Within DFT-PBE, trigonal VHfTaS6 (P3m1) (uniaxially strained by +1% along [1-100]) is found to have a magnetization M of 0.12 Bohr magnetons per atom.

Within DFT (LDA), ThFe2 (Fd-3m) is found to have a magnetization M of 1.02 Bohr magnetons per atom.

Within DFT-PBEsol, tetragonal TiVO4 (P-421m) (biaxially strained by -1.5% in the (100) plane) is found to have a magnetization M of 0.17 Bohr magnetons per atom.

monoclinic HfTi2VO8 (P2/m) was studied in DFT-PBEsol, where its magnetization M equals 0.08 Bohr magnetons per atom.

Within DFT-PBEsol, FeCo3 (Pmmm) (-2% uniaxial strain along [010]) is found to have a magnetization M of 1.79 Bohr magnetons per atom.

Within PBE+U, orthorhombic ScMn2O4 (Imma) is found to have a magnetization M of 0.00 Bohr magnetons per atom.

Mn2As (P4/nmm) was studied in DFT-PBEsol, where its magnetization M equals 1.63 Bohr magnetons per atom.

Mg2Cr3FeO8 (C2/m) was studied in PBE+U, where its magnetization M equals 0.14 Bohr magnetons per atom.

Within DFT (LDA), NiAs-type CrSb is found to have a magnetization M of 1.43 Bohr magnetons per atom.

cubic VNiSi (F-43m) was studied in PBE+SOC, where its magnetization M equals 0.31 Bohr magnetons per atom.

Within DFT-r2SCAN, MgZnFe4O8 (R3m) is found to have a magnetization M of 0.71 Bohr magnetons per atom. Measurements on Mg0.5Zn0.5Fe2O4 (alloy, Fd-3m) find a saturation moment per atom of 0.7 μB.

FeCoW2O8 (P2) (+2% biaxial strain in the (001) plane) was studied in DFT-PBE, where its magnetization M equals 0.58 Bohr magnetons per atom.

Within rev-vdW-DF2, orthorhombic Fe2CoNi5 (Pmmm) is found to have a magnetization M of 1.28 Bohr magnetons per atom.

Within DFT-PBEsol, orthorhombic FeNi (Pmmn) is found to have a magnetization M of 1.55 Bohr magnetons per atom. Experiment gives Fe0.5Ni0.5 (alloy, Fm-3m) a saturation moment per atom of 1.65 μB (magnetisation).

Within HSE03, cubic Cs2ReCl6 (Fm-3m) is found to have a magnetization M of 0.33 Bohr magnetons per atom.

Within LAK, trigonal MnWSb2 (P-3m1) is found to have a magnetization M of 0.41 Bohr magnetons per atom.

VO2(B) (C2/m) (+2% biaxial strain in the (100) plane, other dimensions held) was studied in DFT-PBE, where its magnetization M equals 0.33 Bohr magnetons per atom.

Within DFT-PBEsol, CaCu5-type LaNi5 (biaxially strained by +1.5% in the (11-20) plane) is found to have a magnetization M of 0.22 Bohr magnetons per atom.

cubic MnS2 (Fd-3m) was studied in DFT (LDA), where its magnetization M equals 0.93 Bohr magnetons per atom.

Within DFT-PBE, a sheet of GeCrTe3 (+2.4% biaxial strain in its plane) is found to have a magnetization M of 0.60 Bohr magnetons per atom.

Within revPBE+U, KEuPd5Zn5 (Cmm2) (on the lattice of KEuPd5Cu5) is found to have a magnetization M of 0.60 Bohr magnetons per atom.

Within DFT-PBEsol, rhombohedral LaNdH6 (R-3m) (biaxially strained by +1.5% in the (0001) plane) is found to have a magnetization M of 0.39 Bohr magnetons per atom.

Within PBE+U, rhombohedral Li3FeF6 (R-3) is found to have a magnetization M of 0.50 Bohr magnetons per atom.

Within rev-vdW-DF2, FeNi2 (I4/mmm) is found to have a magnetization M of 1.24 Bohr magnetons per atom. Measurements on FeNi2 (alloy, Fm-3m) find a saturation moment per atom of 1.444 μB (2 K, SQUID).

Within DFT-PBEsol, monoclinic NiV2O6 (C2/m) is found to have a magnetization M of 0.22 Bohr magnetons per atom.

Within DFT-PBEsol, Na2MnF4 (I4/mmm) is found to have a magnetization M of 0.00 Bohr magnetons per atom.

Within DFT-PBE, tetragonal Sr2MnCoO6 (P4/mmm) (+1.8% shear deformation between [100] and [001]) is found to have a magnetization M of 0.54 Bohr magnetons per atom.

Within DFT-PBE, tetragonal Mn2Fe3PdNi4 (P4mm) (uniaxially strained by +1.5% along [110]) is found to have a magnetization M of 1.85 Bohr magnetons per atom.

Ni2HfTiO6 (R3) was studied in DFT-PBEsol, where its magnetization M equals 0.40 Bohr magnetons per atom.

Within DFT-PBE, goethite (HFeO2) (Pnma) (uniaxially strained by +1% along [100]) is found to have a magnetization M of 0.00 Bohr magnetons per atom.

tetragonal CoNi2Cu (P4mm) (biaxially strained by -2% in the (001) plane) was studied in DFT-PBE, where its magnetization M equals 0.65 Bohr magnetons per atom.

Within DFT-PBEsol, orthorhombic Co3Ir (Pmm2) (+3% biaxial (001) strain at constant perpendicular cell length) is found to have a magnetization M of 1.36 Bohr magnetons per atom.